When cubic La3MgO in Pm-3m, cubic is calculated with r²SCAN+rVV10, for the best-conducting or the mean polarisation (remark: above a zero of ε1 at 1.44 eV that is too damped to count), the energy of the lowest plasmon for the best-conducting or the mean polarisation is 5.61 eV.

We ran HSE06 on trigonal CaMg2N2 (calcium magnesium nitride) in P-3m1, trigonal and found that its lattice thermal conductivity in its best direction at 300 K by the Boltzmann equation in HSE06 is 16.61 W/(m K).

When orthorhombic Sr3Fe2O5 in Immm, orthorhombic is calculated with r²SCAN (remark: without LO-TO splitting), the highest zone-center phonon frequency is 555 cm⁻¹.

When perovskite SrBiO3 is calculated with r²SCAN, the lattice thermal conductivity in its best direction at 300 K by the Boltzmann equation in r2SCAN is 1.96 W/(m K).

When Cd3Nb6O11 in P-3m1 is calculated with r²SCAN+rVV10, the shear modulus is 64 GPa and the Young's modulus is 174 GPa.

We ran PBEsol on Hf3ZrC4 in Pm-3m and found that its bulk modulus is 246 GPa.

When monoclinic Li4MnGeO6 in C2, monoclinic (temperature: 300, mass of: Ge, mass: 207.2) is calculated with Boltzmann equation in the hybrid HSE06, with Ge's mass set to 207.2, the mean width of the phonons, as a share of their frequency, at 300 K by the Boltzmann equation in HSE06, with one element's mass changed is 3.55 %, the share of the lattice thermal conductivity that is tunnelling between modes at 300 K by the Boltzmann equation in HSE06, with one element's mass changed is 9.65 %, the share of the heat-carrying phonons' scattering that is by four-phonon collisions at 300 K by the Boltzmann equation in HSE06, with one element's mass changed is 9.2 % and the free path beyond which half of the heat is carried at 300 K by the Boltzmann equation in HSE06, with one element's mass changed is 36.5 nm.

When chalcopyrite magnesium silicon phosphide is calculated with GW (G0W0@r²SCAN), the computed band gap is 2.3 eV. As measured, MgSiP2 (I-42d) has a band gap of 2.34 eV (chalcopyrite, UV-vis-NIR transmittance).